DFT results

PBEsol gives Hf2VIn intermetallic (space group #123) a c13 of 103.2 GPa, a c33 of 140.6 GPa, a c44 of 77.42 GPa, a free-carrier plasma energy averaged over all directions of 3.800 eV, an intraband plasma energy for polarisation parallel to the basal plane of 4.328 eV and a c-axis unscreened plasma energy of 2.421 eV.

GW (G0W0 from HSE06) predicts that Ca2PF (space group #59) (+2% equibiaxial strain in (001)) has a theoretical direct gap Eg,dir of 2.763 eV.

LDA gives scandium gallium aluminum nitride (ScGaAlN3) (space group #44) (P = 5 GPa) an average volume per atom of 9.3 Å³/atom.

PBEsol predicts that BaSrAg2Te2F2 (space group #99) has a conduction-band effective mass of 0.23 m₀.

PBEsol gives pyrite-type SiO2 (space group Pa-3) a shear modulus (VRH average) of 227.6 GPa, a polycrystalline Young's modulus (Hill) of 555.3 GPa, a c11 of 659.3 GPa, a c12 of 166.3 GPa and a c44 of 215.8 GPa. Measurements on SiO2 (amorphous) find a Young's modulus of 70 GPa (293 K). Measurements on SiO2 (amorphous, fused quartz) find a shear modulus of 31.2 GPa (298 K).

WC gives lead zinc telluride (PbZnTe2) (space group #115) (remark: doubtful: the gap is so narrow that the bands may be inverted) a conduction-band effective mass of 0.78 m₀.

PBEsol gives ZnInGaSnN4 (space group #6) an E_form of -0.11 eV/atom.

SCAN0 gives HgCdC4N4S4 (space group #82) (uniaxial ε_[100] = +3%, ε⊥ = 0) a theoretical VBM–CBM gap of 4.42 eV. Experiment gives unstrained HgCdC4N4S4 (I-4) a band gap of 3.27 eV.